Simulation summary

| compound | symmetry | system | functional | result | lab value |
|---|---|---|---|---|---|
| BiGe2SbTe5 | P3m1 | - | rVV10 | volumetric mass density 6.399 g/cc; average nearest-neighbor distance 3.061 Å; a 4.376 Å; unit cell dimension c 17.43 Å; mean bond length between the Bi site and its 6 nearest neighbours 3.205 Å | - |
| Sr2ZrPbO6 | P4/mmm | - | DFT (PBEsol) | volumetric mass density 6.489 g/cc; average nearest-neighbor distance 2.246 Å; a 4.185 Å; unit cell dimension c 8.322 Å; mean bond length between the Sr site and its 12 nearest neighbours 2.954 Å | - |
| CoNi3W8 | Pm-3m | - | DFT (PBE) | volumetric mass density 14.67 g/cc; average nearest-neighbor distance 2.494 Å; a 5.779 Å; mean bond length between the W site and its 4 nearest neighbours 2.503 Å | - |
| MoCo2 | Fd-3m | - | DFT (PBE) | volumetric mass density 9.786 g/cc; average nearest-neighbor distance 2.476 Å; a 6.621 Å; mean bond length between the Mo site and its 16 nearest neighbours 2.775 Å | - |
| Ta4Ru2N3 | C2/m | - | DFT (PBEsol) | volumetric mass density 14.30 g/cc; average nearest-neighbor distance 2.098 Å; a 5.149 Å; unit-cell parameter b 9.099 Å; unit cell dimension c 4.800 Å; ∠(a, c) of the conventional cell 90.40 ° | - |
| Pb2ScTaS6 | C2/m | - | DFT (PBE) | volumetric mass density 5.971 g/cc; average nearest-neighbor distance 2.556 Å; a 11.79 Å; unit-cell parameter b 6.922 Å; unit cell dimension c 6.983 Å; ∠(a, c) of the conventional cell 125.7 ° | - |
| MgCuO2 | P4mm | - | rev-vdW-DF2 | volumetric mass density 3.796 g/cc; average nearest-neighbor distance 1.962 Å; a 3.903 Å; unit cell dimension c 10.32 Å; mean bond length between the Cu site and its 4 nearest neighbours 1.963 Å | - |
| ordered CdS0.5Se0.5 | Cm | Cm atomic arrangement with 50% mixed pairs | r2SCAN meta-GGA | volumetric mass density 5.135 g/cc; average nearest-neighbor distance 2.577 Å; a 15.70 Å; unit-cell parameter b 4.255 Å; unit cell dimension c 10.11 Å; ∠(a, c) of the conventional cell 105.3 ° | - |
| MgCdZn2O4 | P1 | - | r2SCAN meta-GGA | volumetric mass density 5.120 g/cc; average nearest-neighbor distance 1.974 Å; a 6.569 Å; unit-cell parameter b 6.588 Å; unit cell dimension c 8.512 Å | - |
| SnSi2O6 | C222 | - | DFT (PBE) | volumetric mass density 3.018 g/cc; average nearest-neighbor distance 1.661 Å; a 5.239 Å; unit-cell parameter b 9.621 Å; unit cell dimension c 5.913 Å; mean bond length between the Sn site and its 4 nearest neighbours 1.944 Å | - |
| zinc tungstate | P2/c | - | DFT (PBE) | volumetric mass density 7.580 g/cc; average nearest-neighbor distance 1.893 Å; a 4.738 Å; unit-cell parameter b 5.818 Å; unit cell dimension c 4.979 Å; ∠(a, c) of the conventional cell 90.87 ° | density = 7.872 g/cm³ (wolframite, 298 K, X-ray diffraction), a = 4.68, b = 5.712, c = 4.933 Å (wolframite, powder x-ray diffraction, on the paper's own axes) |
| RuIr | P4/mmm | - | DFT (PBEsol) | volumetric mass density 17.77 g/cc; average nearest-neighbor distance 2.685 Å; a 2.685 Å; unit cell dimension c 3.800 Å; mean bond length between the Ru site and its 12 nearest neighbours 2.686 Å | - |